At the DFT-r2SCAN level, Sc4SiB4S (P-6m2) shows an enthalpy of formation of -1.0 eV per atom.
According to r2SCAN+U, NiTiSi2O7 (P1) has an enthalpy of formation of -2.8 eV per atom.
At the DFT-r2SCAN level, Hf2TaO2N3 (Cmcm) shows an enthalpy of formation of -2.4 eV per atom.
At the DFT-r2SCAN level, PuV4O12 (Pbcn) shows an enthalpy of formation of -2.7 eV per atom.
At the DFT-r2SCAN level, tetragonal CeC2 (I4/mmm) shows an enthalpy of formation of -0.3 eV per atom. As measured, it has a formation enthalpy of -76.21 kJ/mol (298 K, direct synthesis calorimetry).
At the DFT-PBEsol level, Sc3B3N (C2/m) shows an enthalpy of formation of -1.1 eV per atom.
At the DFT-r2SCAN level, rhombohedral perovskite lanthanum aluminum oxide shows an enthalpy of formation of -3.6 eV per atom. In the lab, it shows a formation enthalpy of -3588 kJ/mol for La2Al2O6 (298 K).
At the DFT-r2SCAN level, tau-boride Ti3Ni20B6 shows an enthalpy of formation of -0.4 eV per atom.
According to DFT-PBEsol, LaNi2CuZn2 (Cmmm) has an enthalpy of formation of -0.3 eV per atom.
According to r2SCAN+rVV10, Hg2Ta3Se6 (P-3m1) has an enthalpy of formation of -0.8 eV per atom.
According to DFT-PBEsol, Lu5Co3 (P4/ncc) has an enthalpy of formation of -0.2 eV per atom.
At the r2SCAN+rVV10 level, HgBeTe2 (Pmc2_1) shows an enthalpy of formation of -0.3 eV per atom.